Formula & Symmetry & System & Theory & Remark & Result & expt. \\
\hline
TiHf2S6 & C2/m & isolated sheet, 2 layers & rev-vdW-DF2 & - & orientationally averaged effective hole mass (harmonic average) 0.233 mₑ & - \\
BiSbSe2Te & C2/m & isolated sheet, 2 layers & PBE0@PBE & - & theoretical Eg 1.40 eV & bulk BiSbSe2Te (phase not stated): band gap = 0.3 eV (single crystal, approximate, bulk gap of topological insulator) \\
TiGeO4 & Pnc2 & Al substituting for Ti, 1 in 4 & DFT-LDA & - & total spin moment ms of the cell 0.961 μB; maximum atom-resolved spin moment 0.193 μB & - \\
BiSbTe3 & R3m & - & DFT-LDA & - & volume 32.2 A^3/atom & - \\
RbC2N3 & - & thin (100)-oriented layer, about 9 Å thick & DFT-LDA & - & electron affinity (EA) 2.16 eV & - \\
Mo & - & (110) film, about 9 Å thick, with Ta for the outermost Mo & DFT (r2SCAN) & - & work function 4.86 eV & - \\
Bi4PO4Cl & C2/m & - & DFT (PBE) & - & closest atom–atom distance 2.206 angstrom & - \\
(001) Ti4ZnAs4Se surface & I4/mmm & 5.1 Å film & DFT (PBEsol) & - & E_surf 0.71 J/m² & - \\
(100) MgHg2SeTe2 surface & I-4m2 & 4.6 Å film & DFT (PBE) & - & theoretical direct gap Eg,dir 1.280 eV & - \\
Al4P3As & R3m & - & PBE+D3(BJ) & doubtful: it includes the strain energy of another functional's geometry & ΔHf -0.53 eV atom⁻¹ & - \\
(0001) scandium(III) oxide surface & R-3c & 7.2 Å film & DFT (PBE) & - & E_surf 1.14 J/m² & - \\
Ge11Si & P3m1 & neutral Cu_i center, 36-atom cell, Ge-rich & PET-OMat-S (machine-learned potential) & - & formation energy 1.31 eV & - \\
Ga2Al5As7 & P1 & neutral Ga-on-Al antisite (site 3 of 3), 28-atom cell, from the pure elements & DFT (PBEsol) & - & formation energy 0.25 eV & - \\
Al5Cu2Ni2Ir & Cm & - & DFT (PBE) & - & theoretical Eg 0.00 eV & - \\
Ti2Zr2HfN5 & C2/m & - & PET-OMat-S (machine-learned potential) & - & ΔHf -1.77 eV atom⁻¹ & - \\
SnSi3 & Cmcm & (001) surface, 4.0 Å film, hydrogen-capped & DFT (r2SCAN) & - & electron affinity (EA) 2.90 eV & - \\
(10-10) w-boron nitride surface & - & 6.6 Å film & vdW-DF2 & - & VBM depth below vacuum 5.95 eV & - \\
Sn3SiGe4 & P3m1 & - & optB86b-vdW & - & electronic DOS in a window of about ±0.4 eV centered on the Fermi energy 0.096 states/eV per atom & - \\
KCsPO3F & Pnma & - & DFT (r2SCAN) & - & volumetric mass density 3.509 g/cm^3; average nearest-neighbor distance 1.921 angstrom; lattice parameter a 7.952 angstrom; unit-cell edge length b 6.134 angstrom; length of lattice vector c 10.48 angstrom; average nearest-neighbor distance around K (CN = 7) 2.892 angstrom & - \\
SiSn & Pmm2 & (100) surface, 6.4 Å film, hydrogen-capped & DFT (r2SCAN) & - & VBM depth below vacuum 4.86 eV & - \\
Bi2CuKO6 & R32 & - & SevenNet-l3i5 (machine-learned potential) & - & volume 14.4 A^3/atom & - \\
Zr2TiHfO8 & Fmm2 & P_O center (4-fold site), 1 in 16 & DFT (PBEsol) & doubtful: it relaxed to a cell whose proportions differ from the given one's by over 8% & total spin moment ms of the cell 1 μB; maximum atom-resolved spin moment 0.319 μB & - \\
hcp strontium & - & - & DFT-LDA & - & volume 46.1 A^3/atom & Sr (Fm-3m): volume = 56.32 Å³/atom (diffraction) \\
(110) tetragonal AGS surface & - & 6.1 Å film & DFT (PBE) & - & E_surf 0.35 J/m² & - \\
TiSiC2 & P63mc & (10-10) surface, 8.4 Å film & DFT (PBE) & - & electron affinity (EA) 4.37 eV & - \\
(100) α-thorium orthosilicate surface & - & 10.7 Å film & r2SCAN+D4 & - & theoretical direct gap Eg,dir 5.124 eV & - \\
willemite-II Si3N4 & I-43d & neutral N vacancy, 56-atom cell, N-rich & DFT (r2SCAN) & doubtful: it includes the strain energy of another functional's geometry & formation energy 6.03 eV & - \\
In4Au & C2/m & - & DFT (PBEsol) & - & closest atom–atom distance 2.797 angstrom & - \\
Heusler FeCo2Si & - & neutral v_Co center, 32-atom cell & DFT (PBEsol) & - & average outward breathing displacement of the defect's nearest neighbours -0.099 angstrom; largest displacement of a host atom 0.141 angstrom & - \\
(110) HgBa surface & Pm-3m & 14.4 Å film & DFT (PBE) & doubtful: it includes the strain energy of another functional's geometry & E_surf 0.40 J/m² & - \\
CdZn5O6 & P3m1 & - & DFT-LDA & - & theoretical energy of the lowest unoccupied state relative to the highest occupied state 0.124 eV & - \\
Be3B2O6 & P42/mnm & - & DFT (PBE) & - & theoretical Eg 7.60 eV & - \\